crystal & space group & system & functional & remark & result & expt. \\
\hline
CsRb3H4 & Pm-3m & - & GGA-PBEsol & - & ε$_{s}$ 9.8 & - \\
cubic SrF$_{2}$ & Fm$\bar{3}$m & -3.6% (001) biaxial strain, out-of-plane dimension fixed & PBE+D3(BJ) & - & computed direct gap E$_{g}$,dir 7.311 eV & - \\
marcasite-type RuAs2 & Pnnm & +2% biaxial strain in the (001) plane & GGA-PBEsol & - & strain-induced change in total energy 16.95 meV atom⁻¹; mean in-plane stress σ$_{∥}$ (positive = tensile) 7.974 GPa & - \\
rock salt BaS & - & -2% (001) biaxial strain & GGA-PBEsol & doubtful & effective mass of electrons 0.40 mₑ & - \\
hcp Mg & - & pressurized to 8 GPa & GGA-PBE & - & atomic volume 19.5 A^3/atom & Mg (P63/mmc) at ambient pressure: volume = 23.24 Å³/atom (diffraction) \\
2H-SnS2 & P-3m1 & +1% biaxial strain in the (0001) plane & PBE+D3(BJ) & doubtful & hole effective mass (harmonic mean over directions) 0.469 mₑ & - \\
trigonal Ga1 N2 Sc1 & P3m1 & -1% (0001) biaxial strain & r²SCAN & - & atomic volume 12.9 A^3/atom & - \\
SiO2 & Cc & at 3 GPa & GGA-PBEsol & - & K$_{0}$ 33 GPa & SiO2 (amorphous, fused silica) at ambient pressure: bulk modulus = 38 GPa \\
wurtzite CdS & P63mc & - & PET-OMAD-S (machine-learned potential) & - & stiffness matrix element C44 14.49 GPa; polycrystalline Poisson's ratio ν (Hill average) 0.374; polycrystalline longitudinal sound velocity 4.121 km s⁻¹; polycrystalline transverse sound velocity 1.851 km s⁻¹; Θ$_{D}$ (elastic) 213.3 K & C44 = 14.9 GPa (hexagonal, single crystal, constant electric field), Poisson's ratio = 0.364 (isotropic average of measured elastic constants), longitudinal speed of sound = 4.47 km/s, transverse speed of sound = 1800 m/s (hexagonal, class 6mm, piezoelectrically stiffened shear mode v4D), Debye temperature = 215 K (from elastic constants, low-temperature limit, T = 0) \\
cubic Ag1 Mo3 & Pm$\bar{3}$n & - & r²SCAN & - & K$_{0}$ 238 GPa & - \\
rhombohedral Ba2 N1 & R$\bar{3}$m & +3% (0001) biaxial strain & GGA-PBEsol & doubtful & strain-induced change in total energy 10.88 meV atom⁻¹ & - \\
hexagonal As1 B1 Ga1 N1 & P$\bar{6}$m2 & +0.5% (0001) biaxial strain & PBE+D3(BJ) & - & stiffness matrix element C44 7.94 GPa; strain-induced change in total energy 1.071 meV atom⁻¹; polycrystalline Poisson's ratio ν (Hill average) 0.244 & - \\